Calculated properties

Crystal; Symmetry; Theory; Remark; Calculated band-gap energy [eV]; lab value
PdP2; C2/c; HSE06; -; 1.0; band gap = 0.65 eV
hexagonal F5 P1; No. 194; HSE06; -; 9.8; -
scheelite SrWO4; -; HSE06; -; 6.2; -
monoclinic As1 Co1 Ge1; No. 14; r²SCAN; -; 0.0; -
Al4SnO7; Pmn21; DD-r²SCANH with spin-orbit coupling; -; 6.2; -
monoclinic Ca2 Ni1 O6 Os1; No. 14; r²SCAN; without spin-orbit coupling; 0.0; band gap = 0.33 eV (polycrystal, transport gap from activated four-probe dc conductivity)
tetragonal Ga2 Ge1 S1; No. 122; HSE06; -; 1.6; -
InAl2N3; Cmc21; GW (G₀W₀@r²SCAN); -; 3.0; -
Ba3Zr2O7; I4/mmm; HSE06; -; 4.7; -
tetragonal Ag2 Al1 B1 O4; No. 82; r²SCAN; -; 1.3; -
AsPO4; Pnma; HSE06+D3; -; 6.6; -
NaSi; C2/c; HSE06; -; 1.7; -